Computed values

InAl3P3Sb (space group R3m), neutral indium vacancy, 32-atom host supercell; DFT (r2SCAN); calculated largest eigenvalue gap in the neighborhood of the Fermi level: 1.013 eV; calculated HOMO-LUMO energy gap ΔE_HL: 0.000 eV
Na2LaO6I (space group R-3); DFT (r2SCAN); calculated largest eigenvalue gap in the neighborhood of the Fermi level: 3.438 eV; calculated HOMO-LUMO energy gap ΔE_HL: 3.438 eV
MnB2TiO6 (space group R-3); hybrid DFT (HSE06); calculated largest eigenvalue gap in the neighborhood of the Fermi level: 3.089 eV; calculated HOMO-LUMO energy gap ΔE_HL: 3.089 eV; maximum atom-resolved spin moment: 4.475 μ_B
SnHfSi2O7 (space group C2), germanium-on-silicon substitution, 25% Ge substitution; GW (G0W0@PBEsol) (remark: doubtful: the cells may differ in a second way, such as a distortion that only some of them made, so their differences needn't come from the stated change); calculated largest eigenvalue gap in the neighborhood of the Fermi level: 4.676 eV; calculated HOMO-LUMO energy gap ΔE_HL: 4.676 eV
LiCa2ReO6 (space group C2/m), neutral Re-on-Li antisite, 40-atom cell; PBE0-1/3; calculated largest eigenvalue gap in the neighborhood of the Fermi level: 2.460 eV; calculated HOMO-LUMO energy gap ΔE_HL: 0.706 eV
CaCuAs (space group P31m); r2SCANh; calculated largest eigenvalue gap in the neighborhood of the Fermi level: 0.241 eV; calculated HOMO-LUMO energy gap ΔE_HL: 0.241 eV
Zn3N2 (space group Ia-3), cadmium-on-zinc substitution, 1 out of 24; HISS; calculated largest eigenvalue gap in the neighborhood of the Fermi level: 1.520 eV; calculated HOMO-LUMO energy gap ΔE_HL: 1.520 eV [experiment: Zn3N2 (Ia-3): optical gap = 1.25 eV (film, optical transmission)]
NbVO5 (space group Pnma), bromine-on-oxygen substitution (site 3 of 4), 1 out of 20; r2SCAN+rVV10; calculated largest eigenvalue gap in the neighborhood of the Fermi level: 2.250 eV; calculated HOMO-LUMO energy gap ΔE_HL: 0.000 eV